## WS2, nanosheet
BLYP results
mean in-plane Young's modulus of the sheet: 120.5 N/m

## rhombohedral TiBiFe2O6 (R3, #146), [11-20] axis strained uniaxially by -2.25%
PBE results
remark: doubtful: the cells may differ in a second way, such as a distortion that only some of them made, so their differences needn't come from the stated change
lattice constant c: 14.54 Å
density: 6.555 g/cm³
mean distance to the nearest neighbour: 1.977 Å
shortest distance from O to its first shell of neighbours: 1.896 Å
longest distance from O to its first shell of neighbours: 2.301 Å
mean transverse strain: 1.045 %

## monoclinic KFeSe2 (C2/c, #15)
r²SCAN results
largest spin moment on one atom: 3.334 μB
expt.: ordered moment 3 μB (powder, for Fe, neutron diffraction)

## monoclinic TaSbO5 (P2/m, #10), (001) biaxial strain, ε∥ = +2.4%, ε⊥ = 0
PBEsol results
energy relative to the unstrained cell: 20.91 meV/atom
mean in-plane stress, positive in tension: 11.30 GPa

## CdSnO3 (R-3), on the lattice of CoSnO3
HSE06 results
calculated smallest direct gap: 3.567 eV
expt.: unstrained CdSnO3 (ilmenite, R-3): band gap 3.07 eV

## hexagonal Ta3Al3C5 (P63/mmc, #194)
PET-OMat-S (machine-learned potential) results
shear modulus (Hill average): 127.6 GPa
Young's modulus (Hill average): 318.0 GPa
elastic constant C11: 373.1 GPa
elastic constant C12: 133.0 GPa
elastic constant C13: 135.9 GPa
elastic constant C33: 327.3 GPa

## rhombohedral ordered In0.5Al1.5O3 (R-3, #148), R-3 ordering, 12% unlike pairs
HSE06@PBE results
calculated band gap: 5.0 eV

## La2Lu2N3F3 (Pm)
mBJ results
hole mass (harmonic mean over directions): 1.316 m_e

## monoclinic Mn2SiMoO7 (Cm, #8)
MACE-MPA-0 (machine-learned potential) results
volume: 13 Å³/atom

## rhombohedral ordered AlP0.25As0.25Sb0.5 (R3m, #160)
PBE+D3(BJ) results
remark: doubtful: it includes the strain energy of another functional's geometry
formation energy: -0.2 eV/atom

## hexagonal WS3 (P6/mmm, #191)
GFN1-xTB (tight binding) results
volume: 28 Å³/atom

## tetragonal ScGaAlN3 (I4mm, #107), (001) biaxial strain, ε = -3%
CHGNet 0.3.0+D3(BJ) (machine-learned potential) results
volume: 9 Å³/atom

## rokühnite (H4FeO2Cl2), (010) biaxial strain, ε = +0.5%
PBEsol+U results
magnetic moment: 0.4 μB/atom
expt.: unstrained H4FeO2Cl2 (C2/m): saturation moment per atom 0.4722 μB (in a saturating field, 4 K, static-field magnetization)

## LiLu2Pt (Fm-3m)
SCAN results
density of states within about 0.2 eV of the Fermi level: 0.685 states/eV per atom
mean Fermi velocity: 3.257 10⁵ m/s

## tetragonal PtCuAl4 (P4/mmm, #123)
PBE results
density of states within about 0.2 eV of the Fermi level: 0.359 states/eV per atom

## trigonal CuNi2AuSn2 (P-3m1, #164)
PBE results
calculated band gap: 0.0 eV